{"compound": "zinc-blende AlAs", "observed": "volume 22.67 Å³/atom (diffraction)", "method": "GGA-PBE", "V/N [Å³/atom]": 23.6}
{"compound": "wurtzite GaN", "system": "+1.5% biaxial strain in the (11-20) plane", "observed": "unstrained GaN (P63mc): volume 11.52 Å³/atom (diffraction)", "method": "SCAN", "V/N [Å³/atom]": 11.6}